Simulation summary

* rhombohedral AlB4P3As2 (R3m), at a pressure of 6 GPa: GFN1-xTB (tight binding) volume 13.5 Å³ per atom
* hexagonal NiCN2 (P-6m2), at a pressure of 16 GPa: DFT-PBEsol volume 8.2 Å³ per atom; vs expt.: NiCN2 (P63/mmc) at ambient pressure: volume = 9.98 Å³/atom (293 K, diffraction)
* tetragonal LiAg4Br5 (I4/m): DFT-PBEsol shear modulus (Hill average) 11.33 GPa, Young's modulus (Hill average) 31.39 GPa, elastic constant C11 65.50 GPa, elastic constant C12 37.06 GPa, elastic constant C13 34.06 GPa
* orthorhombic MgScGaO4 (Imma): DFT-PBEsol (remark: without LO-TO splitting) highest zone-center phonon 691 cm⁻¹
* chalcopyrite ZnSnAs2: DFT-r2SCAN volume 25.3 Å³ per atom; vs expt.: volume = 25.04 Å³/atom (diffraction)
* monoclinic CsRbAl2S4 (C2): vdW-DF2 volume 31.3 Å³ per atom
* tetragonal V2Sn (I4/mmm), biaxially strained by -1% in the (100) plane: DFT-HSE06 (remark: without LO-TO splitting) highest zone-center phonon 289 cm⁻¹
* HfTiMoPd (F-43m): r²SCAN+rVV10 formation energy -0.39 eV per atom
* half-Heusler TiRhBi: vdW-DF bulk modulus 108 GPa
* tetragonal Sc2ZrAlN (P4/mmm): DFT-PBEsol lowest optical phonon at the zone centre (negative if imaginary) 213.3 cm⁻¹, resistivity from phonons at 300 K (in the basal plane) 23.15 μΩ cm, resistivity from phonons at 300 K (along c) 21.43 μΩ cm, electron-phonon coupling constant λ 0.264, electrons' mean free path at 300 K 7.333 nm
* trigonal VWSe3Te (P3m1): HSE06+D3(BJ) largest spin moment on one atom 1.144 μB
* HfTiB4 (Immm): DFT-PBEsol bulk modulus 261 GPa